ordered In0.5Al0.25Ga0.25Se in #1 | PBEsol (remark: without LO-TO splitting) | highest Γ-point phonon frequency 371 cm⁻¹
delafossite PtCoO2, +3% biaxial strain in the (10-10) plane, other dimensions held | HSE06 (remark: without LO-TO splitting) | highest Γ-point phonon frequency 690 cm⁻¹; vs measured: unstrained PtCoO2 (delafossite, R-3m): highest zone-centre phonon 728 cm⁻¹ (A1g, highest of Raman-active modes only, Raman scattering)
LaYMn2Ru2P4 in #21 | PBEsol (remark: without LO-TO splitting) | highest Γ-point phonon frequency 445 cm⁻¹
SbNO in Cc, -0.5% biaxial strain in the (001) plane | rev-vdW-DF2 (remark: doubtful: it relaxed to a cell whose proportions differ from the given one's by over 8%; without LO-TO splitting) | highest Γ-point phonon frequency 739 cm⁻¹
Li2BiSbS4 in #10 | SevenNet-0 (machine-learned potential) (remark: without LO-TO splitting) | highest Γ-point phonon frequency 261 cm⁻¹
ordered Mg0.5Hg0.5GeAs2 in #82 | PBEsol (remark: without LO-TO splitting) | highest Γ-point phonon frequency 291 cm⁻¹
BeS in P42/mnm | LDA (remark: without LO-TO splitting) | highest Γ-point phonon frequency 650 cm⁻¹
CuS in #186 | r²SCAN (remark: without LO-TO splitting) | highest Γ-point phonon frequency 328 cm⁻¹; vs measured: CuS (P63/mmc): highest zone-centre phonon 475 cm⁻¹ (film, Raman spectroscopy)
PbCdSnTe3 in P3m1 | HSE06 (remark: without LO-TO splitting) | highest Γ-point phonon frequency 131 cm⁻¹
Mg2CuAlSe4 in #121, +3% biaxial strain in the (100) plane, other dimensions held | SOGGA (remark: without LO-TO splitting) | highest Γ-point phonon frequency 325 cm⁻¹
ordered WTiS3.5Se0.5 in #156, +3% biaxial strain in the (0001) plane | rVV10 (remark: without LO-TO splitting) | highest Γ-point phonon frequency 390 cm⁻¹
ordered Mg0.5Hg0.5Se0.75Te0.25 in #160, -2% biaxial strain in the (11-20) plane | MACE-MPA-0 (machine-learned potential) (remark: without LO-TO splitting) | highest Γ-point phonon frequency 294 cm⁻¹
CuGeSbTe in #160 | r²SCAN (remark: without LO-TO splitting) | highest Γ-point phonon frequency 237 cm⁻¹
InBN2 in #115, +0.75% biaxial strain in the (110) plane | r²SCAN (remark: without LO-TO splitting) | highest Γ-point phonon frequency 887 cm⁻¹
In3Al2P5 in R3m | HSE06 (remark: without LO-TO splitting) | highest Γ-point phonon frequency 452 cm⁻¹
Ba2AuBi in #225 | r²SCAN (remark: without LO-TO splitting) | highest Γ-point phonon frequency 84 cm⁻¹
HfWSi in #69 | PET-OMat-S (machine-learned potential) (remark: without LO-TO splitting) | highest Γ-point phonon frequency 424 cm⁻¹
CrB-type NiB | PET-OMAD-S (machine-learned potential) (remark: without LO-TO splitting) | highest Γ-point phonon frequency 770 cm⁻¹
RaIn2Br6 in #146 | PET-MAD-S 1.6+D3(BJ) (machine-learned potential) (remark: without LO-TO splitting) | highest Γ-point phonon frequency 223 cm⁻¹
ordered InSe0.75S0.25 in #160, -1% biaxial strain in the (0001) plane | r²SCAN+D3(BJ) (remark: without LO-TO splitting) | highest Γ-point phonon frequency 274 cm⁻¹
RbIrSe2 in #160 | PET-OMat-S (machine-learned potential) (remark: without LO-TO splitting) | highest Γ-point phonon frequency 208 cm⁻¹
CaRhSn5 in #123 | PBEsol (remark: without LO-TO splitting) | highest Γ-point phonon frequency 181 cm⁻¹
Bi2SbS in #166 | HSE06 (remark: without LO-TO splitting) | highest Γ-point phonon frequency 168 cm⁻¹
In2Ga2N3Sb in #160 | PET-OMAD-S (machine-learned potential) (remark: without LO-TO splitting) | highest Γ-point phonon frequency 600 cm⁻¹